Computed values

We ran LDA on Co3Ni7 in Amm2 and found that its net magnetic moment is 0.92 μB per atom.
When In4SbSe3 in I4/mmm is calculated with r2SCAN, the volume is 25.8 Å³ per atom.
We ran PBEsol on ordered Ta0.5Nb0.5VSe3 in R3 and found that its density of states within about 0.2 eV of the Fermi level is 0.782 states/eV per atom and its spin polarisation near the Fermi level is 14.51 %.
When Sr8RuIrO12 in R-3 is calculated with MS0, the net magnetic moment is 0.14 μB per atom.
We ran r²SCAN+rVV10 on GaSbSe in Cm (at 4 GPa) and found that its volume is 26.1 Å³ per atom.
We ran MVS on La2MnZnAs2S2 in P-4m2 (+1% biaxial (100) strain at constant perpendicular cell length) and found that its largest spin moment on one atom is 4.153 μB.
When CuScS2 in P-4m2 (on the lattice of CuInS2) is calculated with r²SCANh, the computed smallest direct gap is 2.683 eV and the median energy of the optical transitions is 5.400 eV. Experiment gives unstrained CuScS2 (P3m1) a smallest direct gap of 2.3 eV (optical absorption).
We ran r2SCAN on Pb2AlTaO6 in Fm-3m and found that its volume is 12.1 Å³ per atom.
We ran PET-MAD-S 1.6 (machine-learned potential) on Nb3P4 in Immm (remark: doubtful: it relaxed to a cell whose proportions differ from the given one's by over 8%; without LO-TO splitting) and found that its highest zone-center phonon frequency is 603 cm⁻¹.
When zinc fluorogermanate in P-31c is calculated with r2SCAN, the mean electron effective mass is 0.51 electron masses.
We ran r2SCAN on Ta5Fe in Cmmm (ferromagnetic) and found that its net magnetic moment is 0.07 μB per atom.
We ran HSE06 on ScOs2 in Fd-3m and found that its volume is 16.4 Å³ per atom.
We ran SCAN+rVV10 on Ti2PtNiSi2 in R3m and found that its hole mass (harmonic mean over directions) is 1.152 m_e.
We ran PBEsol on Cr4Ru in I4/m (biaxial ε∥ = -3%, (100) plane) and found that its density of states within about 0.2 eV of the Fermi level is 1.112 states/eV per atom, its energy relative to the unstrained cell is 32.59 meV/atom and its mean in-plane stress, positive in tension is -15.39 GPa.
When MgAsP in Pna21 is calculated with WC, the mean electron effective mass is 0.47 electron masses.
When RuInSe4 in P2_1/c is calculated with r2SCAN, the density is 6.682 g/cm³, the mean distance to the nearest neighbour is 2.500 Å, the lattice constant a is 7.113 Å, the lattice constant b is 6.206 Å, the lattice constant c is 6.249 Å and the β of the conventional cell is 106.6 °.